Calculated properties

PBEsol gives ordered PbTe0.25Se0.75 (Pm-3m) a lattice constant a of 6.200 Å.
HSE06 predicts that Sc3Al2InN6 (Cm) (remark: doubtful: it includes the strain energy of another functional's geometry) has an energy of mixing from ScInN2 and ScAlN2 in the Cm structure of 64.68 meV/atom.
Experiment gives WS2 (R3m) an ionisation energy of 5.74 eV (film, 1 layer). BLYP gives a 2D slab of 2H-WS2 (1L nanosheet) an ionization potential of 5.47 eV.
PBEsol predicts that MnP-type NiSi(100) (5.1 Å thick layer) has a surface energy of 2.39 J/m².
In experiments on In2O3 (Ia-3), the electron affinity is 4.45 eV. PBEsol gives corundum-type In2O3(0001) (9.7 Å thick layer) an electron affinity of 5.16 eV.
SevenNet-l3i5 (machine-learned potential) predicts that CdZn3S3O (Amm2) has a volume of 20.3 Å³ per atom.
MACE-MPA-0 (machine-learned potential) predicts that In substituting for Pb (site 2 of 2) in Pb2ZrTiO6 (P4mm) (1 in 8) has a substitution energy of 0.82 eV.
LDA gives CoTiO3 (R-3) a net magnetic moment of 0.60 μB per atom.